Computed values

Within vdW-DF3-opt2, 3R graphite (C) (-3.6% (0001) biaxial strain) is found to have an atomic volume of 8.0 Å³ per atom. Experimentally, unstrained C (R-3m) has a volume of 8.74 Å³/atom (diffraction).
Within hybrid DFT (HSE06), BN [F-43m] (+2.4% uniaxial strain along [001]) is found to have a lowest optical phonon frequency at Γ (imaginary shown as negative) of 1048 cm^-1.